hexagonal Ti₂CuPdGa₂ (P6̄m2, No. 187) | DFT-PBEsol | intrinsic resistivity at 300 K 37.7 μΩ·cm
trigonal BaY (P3̄m1, No. 164) | DFT-HSE06 (remark: doubtful) | Fermi-surface average of vF 2.280 10⁵ m/s
monoclinic Ba₂LaNbO₆ (C2/m, No. 12) | AM05 (remark: without LO-TO splitting) | maximum zone-center phonon frequency (no LO-TO splitting) 756 cm⁻¹
tetragonal Ag₂Cu₂InSn (I4mm, No. 107) | vdW-DF2 | volume 21.6 Å³ per atom
Sn3Ge4C (P3m1), at 1.5 GPa | rev-vdW-DF2 | volume 24.7 Å³ per atom
stannite-type Cu₂HgSnSe₄ | optPBE-vdW | formation energy from the elements -0.25 eV atom⁻¹
rhombohedral KNa₂LaI₆ (R3, No. 146), +1% biaxial strain in the (0001) plane | DFT-PBEsol (remark: without LO-TO splitting) | maximum zone-center phonon frequency (no LO-TO splitting) 149 cm⁻¹
KPrS2 (R-3m) | r2SCAN+SOC | largest single-site spin moment (m_max) 1.858 Bohr magnetons | largest single-atom μ_orb (magnitude) 0.383 Bohr magnetons
TaReS3Se (P3m1) | r2SCAN+D3(BJ) | density of states within about 0.2 eV of the Fermi energy 0.645 states/eV per atom
trigonal Pd₉InSb₂ (P3̄m1, No. 164), on the lattice of Ni9InSb2 | DFT-HSE06 | density of states within about 0.4 eV of the Fermi energy 0.167 states/eV per atom
hexagonal CaMoN₂ (P6₃/mmc, No. 194) | PET-MAD-S 1.6 (machine-learned potential) | bulk modulus K 220 GPa
tetragonal FrNa₂AsS₄ (I4̄2m, No. 121) | DFT-PBEsol | static k value 7.5
tetragonal TaSi (I4₁/amd, No. 141), on the lattice of TaAl | DFT-HSE06 | density of states within about 0.2 eV of the Fermi energy 0.535 states/eV per atom | Fermi-surface average of vF 5.835 10⁵ m/s
CaMoO4 (P2/c) | r2SCAN+D3(BJ)-ATM | static k value 12.1 [measured: CaMoO4 (I41/a): static permittivity = 10.79]
tetragonal TlInSeCl₆ (I4̄, No. 82), -0.8% uniaxial strain along [001] | DFT-r2SCAN | average strain perpendicular to the loading direction 0.296 %
orthorhombic Ba₂SnOS₃ (Immm, No. 71) | r2SCAN+D3(BJ) | mh* (harmonic average over directions) 0.742 m0
monoclinic Ca₅B₃O₉F (Cm, No. 8) | DFT-r2SCAN | lattice parameter a 8.122 Å | b-axis length 16.04 Å | unit-cell edge length c 3.534 Å | calculated density 2.906 g cm⁻³ | average nearest-neighbor distance ⟨dNN⟩ 1.687 Å | β angle of the conventional unit cell 100.8 ° [measured: a = 8.129, b = 16.051, c = 3.539 Å (diffraction structure determination, on the paper's own axes)]
orthorhombic MnO (Cmc2₁, No. 36) | DFT-PBEsol | calculated density 4.921 g cm⁻³ | average nearest-neighbor distance ⟨dNN⟩ 1.975 Å | lattice parameter a 3.306 Å | b-axis length 5.300 Å | unit-cell edge length c 5.463 Å | average O-site bond length (4 nearest neighbors) 1.988 Å [measured: MnO (manganosite, Fm-3m): density = 5.36 g/cm³ (specific gravity of mineral)]
W2VC3 (Cm) | PET-OMat-S (machine-learned potential) | formation energy from the elements -0.22 eV atom⁻¹
tetragonal ordered FeSn₀.₅Si₁.₅ (I4mm, No. 107) | DFT-PBEsol | bulk modulus K 160 GPa
MgY3C (Pm-3m), +2% uniaxial strain along [110] | AM05 | volume 24.3 Å³ per atom
Ru2NiAl3 (P4/mmm) | DFT-r2SCAN | intrinsic resistivity at 300 K 9.8 μΩ·cm
monoclinic CaTlInBr₄ (Cm, No. 8) | DFT-PBEsol | theoretical band-gap energy 2.66 eV
cubic AgBC₄N₄ (P4̄3m, No. 215) | DFT-PBEsol | volume 18.4 Å³ per atom